DFT results

Ba2ZrSnO6 in P4/mmm was studied in DFT (PBEsol) (remark: doubtful), where its hole mass (harmonic mean over directions) equals 1.176 m_e. Within PET-OMat-S (machine-learned potential), CsCl-type RuV is found to have a volume of 13.6 Å³/atom. In the lab, it shows a volume of 13.37 Å³/atom (diffraction). Within DFT (PBE), a sheet of As4S3Se3 (remark: doubtful) is found to have an electron affinity of 4.35 eV. Within DFT (PBEsol), Cu2SnS3 in Cc (-1.2% uniaxial strain along [010]) is found to have a lattice constant a of 6.629 Å, a lattice constant b of 11.28 Å, a lattice constant c of 6.655 Å, a density of 4.859 g/cm³, a mean distance to the nearest neighbour of 2.291 Å and a shortest distance from Sn to its first shell of neighbours of 2.410 Å. As measured, Cu2SnS3 (Cc) has a = 6.653, b = 11.537, c = 6.665 Å (single crystal, single-crystal X-ray diffraction, on the paper's own axes). As measured, unstrained Cu2SnS3 (monoclinic, Cc) has a density of 4.708 g/cm³ (X-ray density). Ag2CuSn in P3m1, no. 156 (pressurized to 5 GPa) was studied in DFT (PBE) (remark: doubtful), where its mean Fermi velocity equals 9.829 10⁵ m/s. W2S3Se in P3m1 (+1% biaxial strain in the (0001) plane) was studied in GFN1-xTB (tight binding), where its calculated band gap equals 1.34 eV. GeSi3 in P21/m (at 4.5 GPa) was studied in DFT (PBE), where its lowest optical phonon at the zone centre (negative if imaginary) equals 57.31 cm⁻¹. BrClI4Rb2Sn in I4mm, no. 107 was studied in DFT (r2SCAN), where its density equals 4.154 g/cm³, its mean distance to the nearest neighbour equals 2.996 Å, its lattice constant a equals 8.224 Å, its lattice constant c equals 10.79 Å and its mean distance from the Rb site to its 12 nearest neighbours equals 4.016 Å. MgHg4Se5 in I-4m2 was studied in PET-OMat-S (machine-learned potential), where its elastic constant C44 equals 21.91 GPa, its Poisson's ratio (Hill average) equals 0.340, its longitudinal speed of sound in a polycrystal equals 3.016 km/s, its transverse speed of sound in a polycrystal equals 1.486 km/s and its elastic Debye temperature equals 159.9 K. Within PET-MAD-S 1.6 (machine-learned potential), Ga9Lu2Sc in P-3m1, no. 164 (remark: without LO-TO splitting) is found to have a top optical phonon of 240 cm-1. Within MACE-MPA-0 (machine-learned potential), As6GeMg3Si2 in P31m, no. 157 is found to have a shear modulus (Hill average) of 13.01 GPa, a Young's modulus (Hill average) of 35.46 GPa, an elastic constant C11 of 53.38 GPa, an elastic constant C12 of 36.23 GPa, an elastic constant C13 of 29.32 GPa and an elastic constant C33 of 99.66 GPa. CdHg5Te6 in C2, no. 5 was studied in DFT (LDA), where its elastic Debye temperature equals 148.4 K. MgNb3 in Pm-3m, no. 221 was studied in PET-OMAD-S (machine-learned potential), where its energy of formation equals 0.26 eV/atom. Cd2Se2SnTe in P3m1, no. 156 was studied in rev-vdW-DF2, where its energy of formation equals -0.42 eV/atom. ordered Cs0.5Rb0.5Ga3 in Cm, no. 8 was studied in DFT (r2SCAN) (remark: doubtful: it includes the strain energy of another functional's geometry), where its energy of formation equals -0.23 eV/atom. Cd2S2SeZn in Imm2, no. 44 was studied in Stillinger-Weber (force field), where its volume equals 24.1 Å³/atom. Within PET-OMAD-S+D3(BJ) (machine-learned potential), Al2AsGa2P3 in Amm2, no. 38 is found to have a volume of 20.3 Å³/atom. Cs2TeCl3I3 in R3m was studied in PET-OMat-S (machine-learned potential), where its volume equals 44.1 Å³/atom. ordered HfS0.5Se1.5 in P3m1, no. 156 was studied in PBE+D3(BJ), where its volume equals 23.5 Å³/atom. ordered Hf0.5Ti0.5O2 in I41/a, no. 88 was studied in DFT (PBEsol), where its density equals 7.705 g/cm³, its mean distance to the nearest neighbour equals 1.893 Å, its lattice constant a equals 4.924 Å, its lattice constant c equals 10.32 Å and its shortest distance from Ti to another atom equals 1.847 Å. In the lab, Hf0.5Ti0.5O2 (Pbcn) shows a density of 7.21 g/cm³. Bi2Se in P-3m1, no. 164 (+0.5% biaxial strain parallel to (0001)) was studied in r²SCAN+D3(BJ), where its density of states within about 0.4 eV of the Fermi level equals 0.489 states/eV per atom, its energy relative to the unstrained cell equals 0.459 meV/atom and its mean in-plane stress, positive in tension equals 0.324 GPa. τ-AlMn in P4/mmm, no. 123 was studied in DFT (LDA), where its energy of formation equals -0.21 eV/atom. Experimentally, AlMn (phase not stated) has a formation enthalpy of -43.4 kJ/mol. rock-salt SeY (-1.2% biaxial strain parallel to (001)) was studied in MACE-MPA-0 (machine-learned potential) (remark: without LO-TO splitting), where its top optical phonon equals 184 cm-1. Cr3SiP in P-421m was studied in DFT (PBEsol), where its density equals 5.443 g/cm³, its mean distance to the nearest neighbour equals 2.253 Å, its lattice constant a equals 5.336 Å, its lattice constant c equals 4.609 Å and its mean distance from the Si site to its 14 nearest neighbours equals 2.815 Å.